formula & symmetry & system & functional & remark & result & experiment \\
\hline
tetragonal Bi$_2$MnCa & P4/nmm & (1 0 0) face, 6.8 Å film & PBEsol & not the ground state & surface energy 0.7 J/m2 & - \\
SnO & - & F substituting for O in a sheet, 5.56% F & PBE & - & work function 2.6 eV & - \\
orthorhombic BiSc$_3$O$_4$Se$_2$ & Amm2 & - & PBEsol & doubtful: the cell and its end members may not have kept one structure & energy of mixing from Bi2O2Se and Sc2O2Se in the I4/mmm structure 33.62 meV/atom & - \\
monoclinic Sb$_4$Se$_3$Te$_3$ & C2/m & - & PBEsol+D3 & - & formation energy -0.2 eV/atom & - \\
B1 RbCl & - & (0 0 1) face, 13.1 Å film & PBEsol & - & surface energy 0.1 J/m2 & - \\
rhombohedral NbZrCN & R3m & neutral $\mathrm{V_{C}}$, 28-atom cell & r²SCAN & - & density of states within about 0.4 eV of the Fermi level 0.361 states/eV per atom & - \\
β-Ga2Se3 & Cc & - & PBEsol & - & volume 24 Å³/atom & volume 24.56 Å³/atom (diffraction) \\
HfZrO4 & P21 & - & HSE06@PBE & - & computed smallest direct gap 6.248 eV & - \\
hexagonal TiBaTe$_3$ & P6$_3$/mmc & - & LDA & doubtful: it includes the strain energy of another functional's geometry & formation energy -1.1 eV/atom & - \\
Pt$_2$Se$_3$Te & - & neutral $\mathrm{Pt_{Te}}$ in a sheet, 24-atom cell, from the pure elements & PBE & doubtful: it includes the strain energy of another functional's geometry & formation energy 1.0 eV & - \\
monoclinic MoTiHfN$_3$ & Pm & - & rSCAN & - & density of states within about 0.4 eV of the Fermi level 0.287 states/eV per atom & - \\
tetragonal Nb$_3$Sb & P4$_2$/mmc & $\mathrm{Zr_{Nb}}$ (site 1 of 2), under -2.4% of biaxial strain in the (001) plane, 1 in 24 & LDA & - & lattice constant a 5.078 Å; lattice constant c 5.322 Å; mean distance from the doped site to its 14 nearest neighbours 3.019 Å; change in volume per atom 0.457 % & - \\